Relaxed structures from a DFT study of Co on Si's site in ZrSiO4 (I41/amd)

They can include metastable forms and reference structures, such as a clean host or a free molecule. Learned potentials proposed many of the starting structures, and made any amorphous part.

A periodic cell (CoO64Si15Zr16, charge +3, net moment 2 μB), relaxed in HSE06 with forces of up to 0.15 eV/Å left:
96
Lattice="6.6226 -6.6226 5.988 6.6226 6.6226 5.988 -6.6226 -6.6226 5.988" pbc="T T T"
O -1.209 -1.639 2.659
O 1.209 -1.637 2.659
Si 0 -1.64 3.747
Zr 3.427 1.655 3.736
O 3.313 -2.871 4.162
O 3.317 -0.43 4.164
O 0.001 -2.859 4.818
O -0.001 -0.405 4.809
Zr 0 -4.967 5.239
Si 3.315 -1.652 5.24
O 2.106 1.656 5.628
O -4.559 -4.968 5.67
O -2.107 -4.967 5.661
O 2.107 -4.968 5.661
O 4.559 -4.967 5.67
O 4.543 1.655 5.662
O 2.097 -1.653 6.317
O 4.536 -1.651 6.316
Si -3.326 -4.967 6.733
Si 3.327 -4.967 6.733
Zr 0 -1.666 6.737
Zr 6.623 -1.546 6.745
Si 3.312 1.655 6.729
Zr 6.623 4.857 6.745
O 0 -6.185 7.148
O 6.62 -6.175 7.145
O 0.001 -3.75 7.148
O 6.624 -3.759 7.147
O 6.623 0.457 7.162
O 6.623 2.853 7.163
O -3.325 -6.177 7.821
O 3.327 -6.177 7.821
O -3.328 -3.759 7.822
O 3.328 -3.758 7.822
O 3.31 0.441 7.806
O 3.31 2.869 7.806
Zr -3.308 -8.282 8.234
Zr 3.309 -8.282 8.234
Si 0.001 -4.967 8.209
Co 6.623 -4.968 8.236
Zr 3.308 -1.653 8.234
Si 6.623 1.655 8.258
O 5.413 -1.673 8.647
O 7.832 -1.673 8.647
O -1.214 -8.28 8.662
O 1.214 -8.28 8.662
O -1.213 -1.655 8.662
O 1.214 -1.655 8.662
O -1.196 -4.967 9.306
O 1.197 -4.968 9.306
O 5.411 -4.969 9.314
O 7.835 -4.974 9.314
O 5.406 1.655 9.319
O 7.84 1.655 9.319
Si 0 -8.277 9.739
Zr 3.197 -4.967 9.724
Si 0 -1.657 9.74
Si 6.623 -1.672 9.735
Zr 3.322 1.655 9.731
Zr 9.924 1.655 9.731
O 3.309 -9.493 10.15
O 3.307 -7.053 10.152
O 3.307 -2.882 10.152
O 9.939 -2.882 10.152
O 3.31 -0.441 10.15
O 9.937 -0.441 10.15
O 0 -9.485 10.84
O 0 -7.047 10.807
O 0 -2.887 10.807
O 6.624 -2.908 10.795
O 6.623 -0.454 10.807
O 0 -0.45 10.839
Zr 0 -11.59 11.133
Si 3.308 -8.275 11.228
Zr 0 -4.967 11.229
Si 3.308 -1.66 11.227
Si 9.938 -1.66 11.228
Zr 6.623 -4.968 11.327
O 2.08 -4.968 11.65
O 4.517 -4.967 11.616
O 2.087 -8.274 12.304
O 4.527 -8.276 12.305
O 2.087 -1.661 12.304
O 4.527 -1.66 12.305
O 8.719 -1.659 12.305
O 11.159 -1.661 12.304
Si 3.311 -4.967 12.717
Zr 6.623 -1.646 12.725
O 6.623 -6.178 13.149
O 6.623 -3.757 13.148
O 3.314 -6.181 13.794
O 3.313 -3.753 13.794
Zr 3.315 -8.275 14.222
Si 6.623 -4.967 14.223
O 5.412 -4.967 15.297
O 7.834 -4.967 15.297

A periodic cell (CoO64Si15Zr16, charge +1, net moment 4 μB), relaxed in HSE06 with forces of up to 0.23 eV/Å left:
96
Lattice="6.6226 -6.6226 5.988 6.6226 6.6226 5.988 -6.6226 -6.6226 5.988" pbc="T T T"
O -1.199 -1.62 2.644
O 1.221 -1.656 2.669
Si 0.001 -1.645 3.743
Zr 3.378 1.642 3.753
O 3.319 -2.878 4.17
O 3.326 -0.444 4.161
O -0.006 -2.865 4.815
O -0.032 -0.427 4.82
Zr -0.001 -4.967 5.238
Si 3.31 -1.657 5.241
O -2.102 -4.961 5.665
O 2.103 -4.974 5.664
O 4.54 -5 5.659
O -4.54 -4.935 5.66
O 2.106 1.658 5.664
O 4.541 1.652 5.665
O 2.088 -1.649 6.31
O 4.526 -1.642 6.319
Si -3.322 -4.969 6.737
Si 3.323 -4.966 6.737
Zr -0.008 -1.663 6.735
Zr 6.611 -1.59 6.725
Si 3.319 1.658 6.742
Zr 6.636 4.9 6.727
O 0.003 -6.182 7.149
O 6.785 -6.186 7.082
O -0.001 -3.752 7.149
O 6.461 -3.749 7.082
O 6.621 0.449 7.162
O 6.625 2.861 7.161
O -3.311 -6.188 7.812
O 3.347 -6.167 7.835
O -3.347 -3.768 7.835
O 3.312 -3.748 7.812
O 3.317 0.445 7.82
O 3.328 2.876 7.814
Zr -3.303 -8.288 8.231
Zr 3.315 -8.276 8.236
Si 0 -4.967 8.218
Co 6.624 -4.967 8.234
Zr 3.303 -1.648 8.234
Si 6.623 1.656 8.251
O -1.21 -8.273 8.649
O 1.21 -1.662 8.648
O 7.822 -1.692 8.633
O 1.221 -8.262 8.653
O -1.221 -1.673 8.653
O 5.403 -1.656 8.656
O -1.206 -4.97 9.307
O 1.207 -4.965 9.306
O 5.407 1.657 9.318
O 7.839 1.653 9.319
O 7.842 -5.13 9.386
O 5.405 -4.806 9.386
Si 0.004 -8.271 9.725
Zr 3.246 -4.955 9.744
Si -0.003 -1.664 9.725
Si 6.622 -1.667 9.731
Zr 9.927 1.648 9.73
Zr 3.319 1.663 9.734
O 3.319 -9.483 10.143
O 3.298 -2.869 10.148
O 9.926 -0.453 10.143
O 3.315 -7.048 10.158
O 9.931 -2.886 10.157
O 3.304 -0.433 10.158
O 0.004 -9.484 10.803
O -0.003 -7.049 10.803
O 0.003 -2.885 10.803
O 6.656 -2.886 10.808
O -0.004 -0.451 10.803
O 6.63 -0.447 10.804
Zr 0.001 -11.59 11.155
Si 3.306 -8.273 11.227
Zr 0.001 -4.967 11.228
Si 3.313 -1.655 11.228
Si 9.94 -1.662 11.228
Zr 6.622 -4.968 11.302
O 2.082 -4.964 11.653
O 4.517 -4.971 11.653
O 2.081 -8.282 12.297
O 4.516 -8.287 12.312
O 2.097 -1.67 12.306
O 4.535 -1.663 12.297
O 11.164 -1.652 12.299
O 8.731 -1.648 12.314
Si 3.305 -4.971 12.731
Zr 6.629 -1.65 12.722
O 6.62 -6.183 13.151
O 6.627 -3.752 13.151
O 3.295 -6.189 13.802
O 3.306 -3.757 13.807
Zr 3.309 -8.282 14.22
Si 6.623 -4.967 14.222
O 5.408 -4.97 15.294
O 7.838 -4.964 15.293

A periodic cell (CoO64Si15Zr16, net moment 1 μB), relaxed in HSE06 with forces of up to 0.16 eV/Å left:
96
Lattice="6.6226 -6.6226 5.988 6.6226 6.6226 5.988 -6.6226 -6.6226 5.988" pbc="T T T"
O -1.211 -1.631 2.657
O 1.212 -1.631 2.659
Si 0 -1.65 3.742
Zr 3.324 1.651 3.756
O 3.307 -2.869 4.159
O 3.317 -0.441 4.165
O 0.001 -2.879 4.805
O 0 -0.457 4.842
Zr 0 -4.971 5.235
Si 3.313 -1.658 5.239
O -4.514 -4.971 5.634
O 4.514 -4.971 5.633
O -2.091 -4.971 5.671
O 2.093 -4.971 5.67
O 2.112 1.651 5.687
O 4.541 1.652 5.663
O 2.1 -1.665 6.317
O 4.532 -1.656 6.311
Si -3.321 -4.971 6.734
Si 3.322 -4.971 6.734
Zr 0 -1.665 6.729
Zr 6.624 -1.646 6.719
Si 3.33 1.651 6.748
Zr 6.624 4.95 6.721
O 6.622 -6.172 7.016
O 6.623 -3.769 7.015
O 0.001 -6.186 7.149
O 0.001 -3.757 7.149
O 6.623 0.436 7.162
O 6.623 2.868 7.162
O -3.338 -6.182 7.818
O 3.34 -6.182 7.818
O -3.339 -3.76 7.818
O 3.34 -3.76 7.818
O 3.333 0.433 7.82
O 3.333 2.87 7.82
Zr -3.314 -8.281 8.23
Zr 3.315 -8.281 8.234
Si 0.001 -4.971 8.225
Co 6.623 -4.97 8.231
Zr 3.314 -1.662 8.231
Si 6.623 1.652 8.239
O -1.218 -8.261 8.643
O 1.219 -8.26 8.643
O -1.218 -1.682 8.643
O 1.219 -1.681 8.643
O 5.412 -1.688 8.646
O 7.834 -1.688 8.646
O -1.215 -4.971 9.303
O 1.216 -4.971 9.302
O 5.408 1.651 9.314
O 7.839 1.652 9.314
O 5.422 -4.972 9.448
O 7.824 -4.974 9.448
Si 0.001 -8.264 9.715
Zr 3.3 -4.971 9.746
Si 0 -1.678 9.715
Si 6.623 -1.669 9.73
Zr 3.318 1.652 9.735
Zr 9.929 1.652 9.732
O 3.317 -9.493 10.147
O 3.317 -0.449 10.147
O 9.93 -0.449 10.147
O 3.308 -7.062 10.153
O 3.308 -2.879 10.152
O 9.938 -2.879 10.152
O 0 -9.482 10.776
O 0 -7.053 10.8
O 0 -2.888 10.801
O 6.624 -2.863 10.829
O 0 -0.46 10.776
O 6.623 -0.44 10.793
Zr 0.001 -11.593 11.183
Si 3.31 -8.281 11.226
Zr 0.001 -4.971 11.227
Si 3.31 -1.661 11.226
Si 9.936 -1.661 11.226
Zr 6.623 -4.972 11.27
O 2.083 -4.971 11.652
O 4.512 -4.971 11.676
O 2.092 -8.278 12.298
O 4.522 -8.288 12.305
O 2.092 -1.663 12.298
O 4.523 -1.654 12.305
O 8.724 -1.654 12.306
O 11.154 -1.664 12.299
Si 3.294 -4.971 12.737
Zr 6.623 -1.655 12.716
O 6.624 -6.194 13.157
O 6.624 -3.748 13.156
O 3.29 -6.19 13.808
O 3.29 -3.752 13.808
Zr 3.309 -8.284 14.218
Si 6.623 -4.971 14.22
O 5.401 -4.971 15.284
O 7.846 -4.971 15.284

A periodic cell (CoO64Si15Zr16, net moment 3 μB), relaxed in HSE06 with forces of up to 0.12 eV/Å left:
96
Lattice="6.6226 -6.6226 5.988 6.6226 6.6226 5.988 -6.6226 -6.6226 5.988" pbc="T T T"
O -1.199 -1.612 2.646
O 1.226 -1.654 2.679
Si 0.001 -1.647 3.743
Zr 3.326 1.638 3.756
O 3.32 -2.881 4.173
O 3.333 -0.45 4.16
O -0.007 -2.875 4.809
O -0.05 -0.452 4.841
Zr 0 -4.967 5.239
Si 3.309 -1.659 5.241
O 4.516 -5.018 5.638
O -4.516 -4.917 5.639
O -2.093 -4.96 5.671
O 2.093 -4.975 5.67
O 2.108 1.663 5.687
O 4.538 1.651 5.666
O 2.086 -1.648 6.307
O 4.519 -1.635 6.32
Si -3.32 -4.969 6.736
Si 3.321 -4.966 6.736
Zr -0.012 -1.661 6.731
Zr 6.606 -1.641 6.723
Zr 6.641 4.952 6.724
Si 3.326 1.66 6.75
O 6.824 -6.192 7.034
O 6.422 -3.743 7.034
O 0.003 -6.182 7.152
O -0.002 -3.753 7.152
O 6.619 0.441 7.162
O 6.627 2.869 7.162
O -3.313 -6.194 7.802
O 3.356 -6.166 7.834
O -3.355 -3.769 7.834
O 3.314 -3.742 7.802
O 3.321 0.445 7.825
O 3.336 2.881 7.819
Zr -3.306 -8.284 8.232
Zr 3.323 -8.268 8.236
Si 0 -4.967 8.228
Co 6.623 -4.967 8.234
Zr 3.307 -1.651 8.234
Si 6.623 1.655 8.24
O -1.21 -8.27 8.642
O 1.226 -8.254 8.648
O -1.226 -1.681 8.648
O 1.211 -1.665 8.642
O 7.822 -1.701 8.634
O 5.397 -1.658 8.666
O -1.214 -4.972 9.306
O 1.215 -4.963 9.306
O 5.408 1.658 9.315
O 7.838 1.652 9.316
O 7.847 -5.168 9.434
O 5.399 -4.767 9.434
Si 0.006 -8.264 9.717
Zr 3.297 -4.95 9.746
Si -0.005 -1.671 9.717
Si 6.622 -1.665 9.732
Zr 9.929 1.645 9.734
Zr 3.317 1.666 9.737
O 3.326 -9.478 10.139
O 3.29 -2.862 10.147
O 9.92 -0.458 10.139
O 3.318 -7.048 10.161
O 9.928 -2.886 10.16
O 3.304 -0.431 10.161
O 0.008 -9.483 10.78
O -0.004 -7.053 10.802
O 0.004 -2.882 10.802
O 6.674 -2.861 10.829
O -0.009 -0.453 10.78
O 6.631 -0.437 10.797
Zr 0.001 -11.59 11.196
Si 3.306 -8.273 11.228
Zr 0.001 -4.967 11.228
Si 3.315 -1.653 11.228
Si 9.94 -1.662 11.228
Zr 6.622 -4.968 11.26
O 2.085 -4.963 11.654
O 4.516 -4.976 11.676
O 2.082 -8.285 12.295
O 4.51 -8.294 12.316
O 2.104 -1.677 12.307
O 4.538 -1.664 12.294
O 8.736 -1.641 12.317
O 11.164 -1.65 12.296
Si 3.297 -4.973 12.739
Zr 6.633 -1.651 12.719
O 6.619 -6.188 13.154
O 6.627 -3.747 13.154
O 3.287 -6.194 13.807
O 3.303 -3.757 13.813
Zr 3.301 -8.29 14.22
Si 6.623 -4.967 14.222
O 5.403 -4.971 15.29
O 7.843 -4.964 15.289

A periodic cell (CoO64Si15Zr16, net moment 5 μB), relaxed in HSE06 with forces of up to 0.16 eV/Å left:
96
Lattice="6.6226 -6.6226 5.988 6.6226 6.6226 5.988 -6.6226 -6.6226 5.988" pbc="T T T"
O -1.213 -1.646 2.66
O 1.218 -1.646 2.667
Si 0.001 -1.649 3.739
Zr 3.344 1.655 3.771
O 3.315 -2.872 4.168
O 3.323 -0.44 4.165
O -0.002 -2.87 4.813
O -0.003 -0.437 4.822
Zr -0.001 -4.968 5.239
Si 3.313 -1.655 5.24
O -4.53 -4.964 5.658
O -2.097 -4.965 5.667
O 2.098 -4.97 5.666
O 4.53 -4.971 5.657
O 2.106 1.653 5.701
O 4.539 1.654 5.673
O 2.096 -1.652 6.313
O 4.527 -1.645 6.315
Si -3.318 -4.968 6.741
Si 3.319 -4.967 6.741
Zr -0.001 -1.66 6.727
Zr 6.624 -1.623 6.708
Zr 6.624 4.933 6.709
Si 3.326 1.655 6.758
O -0.001 -6.182 7.149
O 6.625 -6.248 7.052
O 0.002 -3.753 7.149
O 6.62 -3.687 7.051
O 6.624 0.445 7.163
O 6.622 2.865 7.163
O -3.321 -6.185 7.813
O 3.322 -6.18 7.819
O -3.322 -3.754 7.819
O 3.321 -3.75 7.813
O 3.329 0.439 7.83
O 3.331 2.873 7.828
Zr -3.314 -8.276 8.233
Zr 3.316 -8.275 8.236
Si 0 -4.967 8.224
Co 6.623 -4.967 8.234
Zr 3.315 -1.659 8.235
Si 6.623 1.655 8.243
O -1.216 -8.261 8.637
O 1.219 -8.259 8.639
O -1.218 -1.676 8.639
O 1.217 -1.674 8.637
O 7.836 -1.667 8.649
O 5.405 -1.666 8.654
O -1.209 -4.966 9.305
O 1.21 -4.968 9.305
O 5.408 1.654 9.318
O 7.837 1.657 9.319
O 5.343 -4.965 9.416
O 7.903 -4.97 9.416
Si 0 -8.265 9.709
Si 0 -1.67 9.709
Si 6.622 -1.663 9.727
Zr 3.316 1.656 9.742
Zr 9.93 1.655 9.739
Zr 3.279 -4.967 9.761
O 3.312 -9.492 10.152
O 3.304 -7.061 10.156
O 3.3 -2.872 10.153
O 9.942 -2.874 10.156
O 3.308 -0.44 10.155
O 9.934 -0.444 10.151
O -0.002 -9.484 10.767
O -0.001 -7.051 10.794
O 0.001 -2.884 10.794
O 6.627 -2.875 10.81
O 0.002 -0.45 10.767
O 6.626 -0.443 10.801
Zr 0.001 -11.59 11.201
Si 3.311 -8.278 11.228
Zr 0.001 -4.968 11.229
Si 3.311 -1.657 11.227
Si 9.935 -1.657 11.228
Zr 6.622 -4.968 11.254
O 2.084 -4.966 11.662
O 4.518 -4.966 11.69
O 2.094 -8.271 12.299
O 4.525 -8.279 12.304
O 2.096 -1.667 12.302
O 4.528 -1.66 12.3
O 8.722 -1.655 12.305
O 11.152 -1.663 12.3
Si 3.298 -4.968 12.747
Zr 6.623 -1.652 12.715
O 6.623 -6.184 13.15
O 6.624 -3.751 13.149
O 3.292 -6.186 13.816
O 3.294 -3.751 13.818
Zr 3.307 -8.283 14.22
Si 6.623 -4.967 14.222
O 5.406 -4.968 15.295
O 7.84 -4.967 15.294

A periodic cell (CoO64Si15Zr16, charge +3), relaxed in DD-RSH-CAM with forces of up to 0.19 eV/Å left:
96
Lattice="6.6226 -6.6226 5.988 6.6226 6.6226 5.988 -6.6226 -6.6226 5.988" pbc="T T T"
O -1.2 -1.741 2.65
O 1.19 -1.604 2.61
Si 0.01 -1.65 3.732
Zr 3.473 1.654 3.79
O 3.315 -2.885 4.139
O 3.322 -0.459 4.182
O 0.03 -2.864 4.803
O 0.017 -0.418 4.79
Zr 0.068 -4.959 5.236
Si 3.314 -1.679 5.234
O -2.536 -4.982 5.588
O 2.106 -4.964 5.642
O 4.527 -4.996 5.638
O 2.161 1.644 5.64
O 4.597 1.653 5.658
O 2.11 -1.685 6.322
O 4.537 -1.675 6.293
O -5.101 -5.156 6.55
Si 3.309 -4.97 6.723
Zr 0.01 -1.652 6.741
Zr 6.62 -1.546 6.705
Si 3.369 1.647 6.703
Zr 6.632 4.779 6.732
Si -3.453 -5.016 6.881
O -0.032 -6.145 7.101
O -0.024 -3.755 7.117
O 6.374 -3.668 7.053
O 6.659 0.457 7.143
O 6.663 2.822 7.139
O 3.314 -6.17 7.806
O 3.324 -3.774 7.807
O 3.365 0.444 7.776
O 3.365 2.856 7.77
O -3.194 -6.2 7.919
O -3.299 -3.765 7.872
Co 7.093 -4.784 7.994
Zr -3.282 -8.295 8.229
Zr 3.303 -8.281 8.214
O 5.98 -5.984 8.215
Si 0.007 -4.954 8.19
Zr 3.314 -1.669 8.224
Si 6.661 1.632 8.237
O -1.194 -8.265 8.614
O 1.216 -8.224 8.608
O 7.824 -1.711 8.619
O 5.412 -1.605 8.636
O -1.191 -1.598 8.67
O 1.208 -1.619 8.674
O 5.542 -5.114 9.127
O 1.222 -4.966 9.264
O -1.142 -4.942 9.316
O 5.465 1.651 9.324
O 7.862 1.65 9.299
O 7.968 -4.863 9.365
Zr 3.406 1.645 9.59
Si 0.014 -8.234 9.678
Zr 3.215 -4.972 9.697
Si 6.62 -1.668 9.708
Zr 9.92 1.645 9.66
Si 0.008 -1.592 9.762
O 3.26 -9.509 10.114
O 3.339 -7.079 10.129
O 3.325 -2.872 10.129
O 3.266 -0.439 10.12
O 9.936 -0.432 10.126
O 9.997 -2.856 10.159
O 0.015 -9.461 10.734
O 0.016 -7.041 10.775
O 6.59 -2.91 10.756
O 0.022 -2.85 10.804
O 6.648 -0.456 10.789
O -0.01 -0.404 10.907
Zr -0.14 -11.481 11.059
Si 3.318 -8.304 11.205
Zr 0.051 -4.971 11.19
Si 3.311 -1.648 11.204
Si 9.961 -1.637 11.216
Zr 6.704 -4.969 11.311
O 2.135 -4.972 11.607
O 4.571 -4.965 11.561
O 2.102 -8.309 12.28
O 4.531 -8.303 12.287
O 8.743 -1.654 12.282
O 2.104 -1.644 12.295
O 4.526 -1.648 12.274
O 11.173 -1.619 12.303
Si 3.372 -4.972 12.667
Zr 6.626 -1.639 12.685
O 6.698 -6.157 13.143
O 6.71 -3.752 13.138
O 3.345 -6.176 13.751
O 3.342 -3.771 13.753
Zr 3.336 -8.276 14.216
Si 6.699 -4.953 14.211
O 5.44 -4.944 15.234
O 7.862 -4.958 15.363

A periodic cell (CoO64Si15Zr16, charge +3, net moment 2 μB), relaxed in DD-RSH-CAM with forces of up to 0.33 eV/Å left:
96
Lattice="6.6226 -6.6226 5.988 6.6226 6.6226 5.988 -6.6226 -6.6226 5.988" pbc="T T T"
O -1.193 -1.624 2.629
O 1.188 -1.61 2.618
Si 0.003 -1.638 3.73
Zr 3.415 1.581 3.864
O 3.31 -2.908 4.149
O 3.293 -0.492 4.175
O -0.004 -2.871 4.785
O 0.011 -0.452 4.827
Zr 0.04 -4.972 5.237
Si 3.278 -1.703 5.231
O 4.524 -5.054 5.614
O -2.304 -4.992 5.605
O 2.108 -4.973 5.656
O 2.187 1.614 5.734
O 4.609 1.61 5.688
O -4.929 -5.072 6.243
O 2.092 -1.713 6.331
O 4.502 -1.639 6.279
Zr 6.532 -1.443 6.64
Si 3.329 -4.998 6.728
Zr -0.001 -1.661 6.721
Zr 6.624 4.806 6.748
Si -3.371 -5.084 6.78
O 6.414 -3.551 6.796
Si 3.402 1.629 6.764
O -0.034 -6.167 7.096
O -0.037 -3.762 7.115
O 6.641 2.85 7.146
O 6.694 0.48 7.176
O 3.29 -6.193 7.816
O -3.481 -3.802 7.818
O 3.372 -3.79 7.804
O 3.399 0.425 7.833
O 3.412 2.846 7.819
O -3.204 -6.225 7.879
Co 7.795 -4.097 7.992
Zr -3.291 -8.316 8.221
Zr 3.3 -8.277 8.218
O 5.894 -5.259 8.192
Si -0.014 -4.969 8.185
Zr 3.286 -1.692 8.241
Si 6.664 1.672 8.252
O -1.203 -8.283 8.61
O 1.216 -8.224 8.596
O 7.782 -2.042 8.608
O 5.406 -1.624 8.607
O -1.2 -1.615 8.671
O 1.199 -1.632 8.676
O 1.197 -4.967 9.265
O -1.184 -4.937 9.293
O 5.46 1.655 9.32
O 7.86 1.675 9.315
O 5.419 -5.139 9.356
O 7.992 -4.91 9.5
Zr 3.4 1.637 9.636
Si 0.013 -8.247 9.659
Zr 3.224 -5.001 9.728
Si 6.583 -1.731 9.707
Zr 9.915 1.636 9.694
Si 0.003 -1.615 9.759
O 3.306 -2.875 10.13
O 10.016 -2.888 10.144
O 9.888 -0.476 10.112
O 3.251 -9.536 10.156
O 3.293 -7.107 10.151
O 3.26 -0.437 10.16
O 0.045 -9.482 10.7
O -0.017 -7.036 10.749
O 6.688 -0.485 10.732
O 0.009 -2.86 10.802
O 6.531 -2.917 10.796
O -0.014 -0.433 10.905
Zr -0.109 -11.552 11.03
Si 3.274 -8.32 11.229
Zr 0.044 -4.933 11.166
Si 3.298 -1.666 11.216
Si 9.951 -1.68 11.212
Zr 6.728 -4.989 11.27
O 2.11 -4.978 11.624
O 4.544 -4.996 11.597
O 2.057 -8.299 12.308
O 4.489 -8.329 12.317
O 2.091 -1.668 12.304
O 4.514 -1.66 12.28
O 8.738 -1.703 12.28
O 11.162 -1.634 12.295
Si 3.35 -4.986 12.686
Zr 6.622 -1.668 12.681
O 6.681 -6.189 13.135
O 6.703 -3.765 13.134
O 3.301 -6.195 13.773
O 3.325 -3.787 13.772
Zr 3.373 -8.248 14.227
Si 6.688 -4.975 14.186
O 5.434 -4.98 15.221
O 7.863 -4.991 15.322

A periodic cell (CoO64Si15Zr16, charge +2, net moment 1 μB), relaxed in DD-RSH-CAM with forces of up to 0.17 eV/Å left:
96
Lattice="6.6226 -6.6226 5.988 6.6226 6.6226 5.988 -6.6226 -6.6226 5.988" pbc="T T T"
O -1.206 -1.629 2.641
O 1.205 -1.623 2.64
Si 0 -1.633 3.719
Zr 3.469 1.651 3.816
O 3.316 -2.863 4.16
O 3.317 -0.435 4.179
O -0.001 -2.833 4.81
O -0.003 -0.382 4.757
Zr -0.005 -4.972 5.235
Si 3.313 -1.658 5.238
O -2.16 -4.969 5.665
O 2.129 -4.974 5.665
O 4.573 -4.958 5.706
O 4.564 1.656 5.693
O -4.626 -4.983 5.757
O 2.132 1.656 5.758
O 2.105 -1.651 6.312
O 4.534 -1.656 6.301
Zr 0.001 -1.683 6.72
Zr 6.621 -1.506 6.669
Zr 6.622 4.83 6.681
Si -3.35 -4.974 6.766
Si 3.331 -4.97 6.754
Si 3.351 1.653 6.787
O 6.637 -3.647 6.944
O 6.59 -6.274 6.966
O -0.005 -6.171 7.12
O -0.001 -3.772 7.12
O 6.621 0.471 7.172
O 6.628 2.846 7.174
O -3.336 -6.177 7.846
O 3.345 -6.178 7.829
O -3.361 -3.769 7.846
O 3.342 -3.769 7.838
O 3.373 0.442 7.851
O 3.371 2.862 7.853
Zr -3.31 -8.283 8.234
Zr 3.309 -8.283 8.232
Si 0.006 -4.972 8.195
Co 6.715 -4.936 8.211
Zr 3.312 -1.66 8.226
Si 6.621 1.658 8.267
O -1.21 -8.223 8.613
O 1.209 -8.227 8.616
O -1.207 -1.711 8.619
O 1.21 -1.716 8.616
O 5.424 -1.701 8.619
O 7.832 -1.679 8.629
O -1.176 -4.963 9.293
O 1.194 -4.973 9.288
O 5.421 1.655 9.342
O 7.82 1.65 9.34
O 5.339 -4.999 9.473
O 7.945 -5.012 9.547
Si -0.002 -8.249 9.681
Si 0.003 -1.688 9.685
Si 6.625 -1.69 9.703
Zr 3.332 1.654 9.739
Zr 9.903 1.655 9.737
Zr 3.183 -4.973 9.781
O 3.292 -9.491 10.158
O 3.314 -7.063 10.158
O 3.311 -2.88 10.157
O 9.938 -2.88 10.161
O 3.299 -0.454 10.152
O 9.948 -0.452 10.152
O -0.008 -9.466 10.714
O 6.629 -2.953 10.727
O 0.008 -0.469 10.719
O 0 -7.034 10.773
O 0.004 -2.898 10.78
O 6.613 -0.495 10.799
Zr -0.025 -11.593 11.061
Si 3.307 -8.281 11.227
Zr 0.01 -4.965 11.224
Si 3.309 -1.662 11.225
Si 9.936 -1.66 11.226
Zr 6.624 -4.977 11.386
O 2.073 -4.972 11.67
O 4.498 -4.969 11.716
O 2.085 -8.274 12.288
O 4.515 -8.276 12.301
O 2.091 -1.663 12.293
O 4.517 -1.673 12.298
O 8.728 -1.668 12.298
O 11.156 -1.665 12.29
Zr 6.622 -1.64 12.71
Si 3.285 -4.972 12.762
O 6.623 -6.19 13.17
O 6.618 -3.753 13.166
O 3.264 -6.18 13.829
O 3.262 -3.763 13.829
Zr 3.311 -8.282 14.219
Si 6.624 -4.969 14.223
O 5.398 -4.975 15.27
O 7.841 -4.967 15.279

A periodic cell (CoO64Si15Zr16, charge +2, net moment 7 μB), relaxed in DD-RSH-CAM with forces of up to 0.20 eV/Å left:
96
Lattice="6.6226 -6.6226 5.988 6.6226 6.6226 5.988 -6.6226 -6.6226 5.988" pbc="T T T"
O -1.207 -1.656 2.646
O 1.202 -1.629 2.647
Si -0.003 -1.648 3.728
Zr 3.414 1.653 3.83
O 3.307 -2.881 4.151
O 3.347 -0.461 4.184
O -0.008 -2.865 4.803
O -0.026 -0.426 4.795
Zr 0.002 -4.972 5.25
Si 3.316 -1.676 5.237
O -2.397 -4.969 5.616
O 4.479 -4.971 5.62
O 2.07 -4.97 5.673
O 2.166 1.65 5.749
O 4.597 1.651 5.681
O 2.106 -1.673 6.312
O 4.531 -1.669 6.307
Si 3.291 -4.97 6.733
Zr -0.009 -1.664 6.719
Zr 6.622 -1.514 6.692
Zr 6.623 4.819 6.692
Si -3.434 -4.971 6.845
Si 3.394 1.652 6.757
O 6.417 -6.3 7.053
O -0.044 -6.168 7.123
O -0.042 -3.775 7.119
O 6.418 -3.639 7.058
O 6.643 0.468 7.157
O 6.643 2.838 7.163
O 3.341 -6.171 7.813
O 3.346 -3.77 7.814
O 3.398 0.444 7.824
O 3.401 2.86 7.823
O -3.292 -6.187 7.885
O -3.293 -3.753 7.885
Co 7.037 -4.972 8.147
Zr -3.304 -8.283 8.238
Zr 3.307 -8.272 8.225
Si -0.006 -4.97 8.205
Zr 3.306 -1.668 8.226
Si 6.648 1.651 8.25
O -1.2 -8.28 8.629
O 1.213 -8.248 8.626
O -1.201 -1.662 8.63
O 1.213 -1.697 8.626
O 5.415 -1.658 8.632
O 7.824 -1.687 8.633
O -1.163 -4.968 9.322
O 1.221 -4.97 9.265
O 5.462 -4.972 9.268
O 5.444 1.65 9.33
O 7.84 1.65 9.323
O 7.992 -4.974 9.544
Zr 3.383 1.652 9.642
Si 0.009 -8.277 9.699
Zr 3.242 -4.969 9.741
Si 0.008 -1.666 9.698
Si 6.619 -1.67 9.716
Zr 9.902 1.652 9.682
O 3.263 -9.508 10.144
O 3.322 -7.074 10.142
O 3.318 -2.864 10.141
O 3.262 -0.431 10.146
O 9.928 -0.437 10.14
O 9.969 -2.858 10.174
O 0.007 -9.489 10.763
O 0.012 -7.056 10.777
O 0.012 -2.884 10.78
O 6.596 -2.897 10.777
O 0.009 -0.451 10.758
O 6.617 -0.457 10.794
Zr -0.145 -11.594 11.083
Si 3.303 -8.294 11.218
Zr 0.036 -4.971 11.194
Si 3.303 -1.645 11.218
Si 9.939 -1.642 11.226
Zr 6.713 -4.97 11.305
O 2.116 -4.972 11.629
O 4.542 -4.969 11.623
O 1.63 -11.593 12.281
O 2.087 -8.293 12.29
O 4.512 -8.295 12.293
O 4.512 -1.65 12.294
O 2.088 -1.646 12.292
O 8.731 -1.647 12.302
O 11.156 -1.644 12.294
Si 3.342 -4.971 12.705
Zr 6.613 -1.654 12.704
O 6.683 -6.18 13.155
O 6.684 -3.761 13.153
O 3.31 -6.179 13.781
O 3.305 -3.763 13.781
Zr 3.317 -8.282 14.226
Si 6.678 -4.97 14.219
O 5.42 -4.97 15.239
O 7.859 -4.969 15.346
